Simulation summary

Crystal, Space group, Case, Method, Result, measured
rhombohedral K29Li3Si32, "R-3, no. 148", spin-unpolarized, r2SCAN+rVV10, computed minimum vertical gap between the valence and conduction bands 2.07 eV, -
TiWFe4Al2, P4/mmm, -, hybrid DFT (HSE06), computed minimum vertical gap between the valence and conduction bands 1.00 eV; computed electronic band gap Eg with SOC included 0.80 eV, -
orthorhombic GaCl3, "Cmce, no. 64", -, hybrid DFT (HSE06), computed minimum vertical gap between the valence and conduction bands 5.43 eV, -
triclinic ScVO4, "P-1, no. 2", -, hybrid DFT (HSE06), computed minimum vertical gap between the valence and conduction bands 4.02 eV, "ScVO4 (I41/amd): optical gap = 3.49 eV (77 K, lowest band of the luminescence excitation spectrum)"
full-Heusler Fe2TaGa, -, -, hybrid DFT (HSE06), computed minimum vertical gap between the valence and conduction bands 1.79 eV, -
TlCrS2, R-3m, -, hybrid DFT (HSE06), computed minimum vertical gap between the valence and conduction bands 1.68 eV, -
cubic TlRaBiTeO6, "F-43m, no. 216", -, hybrid DFT (HSE06), computed minimum vertical gap between the valence and conduction bands 2.74 eV, -
weberite-type La3TaO7, -, -, hybrid DFT (HSE06), computed minimum vertical gap between the valence and conduction bands 5.21 eV; density ρ 7.16 g/cm³; formation energy ΔEcp relative to the most competing phases -44 meV atom⁻¹, band gap = 4.6 eV (orthorhombic weberite)
K5LiCa3Ge6As12, P-62m, -, hybrid DFT (HSE06), computed minimum vertical gap between the valence and conduction bands 0.29 eV, -
rhombohedral CaPdF6, "R-3, no. 148", -, hybrid DFT (HSE06), computed minimum vertical gap between the valence and conduction bands 4.51 eV, -
tetragonal InTaO4, "P4/m, no. 83", -, hybrid DFT (HSE06), computed minimum vertical gap between the valence and conduction bands 4.94 eV, -
Be5Al6Si5As16, P-4, -, hybrid DFT (HSE06), computed minimum vertical gap between the valence and conduction bands 1.29 eV; computed electronic band gap Eg with SOC included 1.20 eV; density ρ 3.93 g/cm³; formation energy ΔEcp relative to the most competing phases 36 meV atom⁻¹, -
monoclinic LiAlHf2N4, "Pc, no. 7", -, hybrid DFT (HSE06), computed minimum vertical gap between the valence and conduction bands 3.75 eV; computed electronic band gap Eg with SOC included 3.68 eV, -
orthorhombic Mg4Se3Cl2, "Fdd2, no. 43", -, hybrid DFT (HSE06), computed minimum vertical gap between the valence and conduction bands 3.85 eV; computed electronic band gap Eg with SOC included 3.06 eV, -
tetragonal SrMgSbCl, "P4/nmm, no. 129", -, hybrid DFT (HSE06), computed minimum vertical gap between the valence and conduction bands 1.82 eV, -
orthorhombic CsAgHfTe3, "Cmcm, no. 63", -, hybrid DFT (HSE06), computed minimum vertical gap between the valence and conduction bands 0.36 eV, -
LaTiClF6, P4/nmm, -, hybrid DFT (HSE06), computed minimum vertical gap between the valence and conduction bands 4.33 eV; computed electronic band gap Eg with SOC included 4.27 eV, -
monoclinic GaSe, "C2/m, no. 12", -, hybrid DFT (HSE06), computed minimum vertical gap between the valence and conduction bands 2.06 eV; computed electronic band gap Eg with SOC included 2.04 eV, "GaSe (mixed γ-ε): smallest direct gap = 2.13 eV (single crystal, 1.5 K, at zone centre, mixed γ-ε stacking, exciton series fit); GaSe (phase not stated): band gap = 2.05 eV (298 K)"
monoclinic MgAu2SnO4, "C2/c, no. 15", -, DFT (r2SCAN), computed minimum vertical gap between the valence and conduction bands 0.58 eV, -
cubic Lu2Ge2O7, -, -, hybrid DFT (HSE06), computed minimum vertical gap between the valence and conduction bands 5.50 eV; density ρ 8.53 g/cm³; formation energy ΔEcp relative to the most competing phases 6 meV atom⁻¹, -
rhombohedral MgFeGe2O6, "R3, no. 146", -, hybrid DFT (HSE06), computed minimum vertical gap between the valence and conduction bands 2.99 eV; density ρ 5.40 g/cm³; formation energy ΔEcp relative to the most competing phases 21 meV atom⁻¹, -
monoclinic BaRu(SO4)2, "C2/m, no. 12", -, HSEsol, computed minimum vertical gap between the valence and conduction bands 3.52 eV; computed electronic band gap Eg with SOC included 3.51 eV; density ρ 4.38 g/cm³; formation energy ΔEcp relative to the most competing phases 52 meV atom⁻¹, -
orthorhombic CsCoGaRuO6, "C2221, no. 20", -, hybrid DFT (HSE06), computed minimum vertical gap between the valence and conduction bands 2.56 eV, -
CdZnTe2, Pna21, -, HSE06+D3, computed minimum vertical gap between the valence and conduction bands 2.04 eV; computed electronic band gap Eg with SOC included 1.73 eV; density ρ 5.92 g/cm³; formation energy ΔEcp relative to the most competing phases 8 meV atom⁻¹, -